Formula	Symmetry	System	Theory	Remark	Result	measured
orthorhombic Cu9Rh2Sn	Immm	-	GGA-PBEsol	-	volume 12.5 Å³ per atom	-
monoclinic MgPb5SSe5	P2/m	+3% (001) biaxial strain	GGA-PBEsol	without LO-TO splitting	highest zone-center phonon 197 cm⁻¹	-
ScPtIn	P-62m	-	r²SCAN	-	density 10.12 g/cm³; mean distance to the nearest neighbour 2.791 Å; lattice constant a 7.551 Å; lattice constant c 3.537 Å; mean distance from the In site to its 10 nearest neighbours 2.988 Å	a = 7.546, c = 3.483 Å (single crystal, single-crystal X-ray diffraction)
tetragonal NiPd2	I4/mmm	-	LDA (VWN)	-	magnetic moment 0.45 μB per atom	-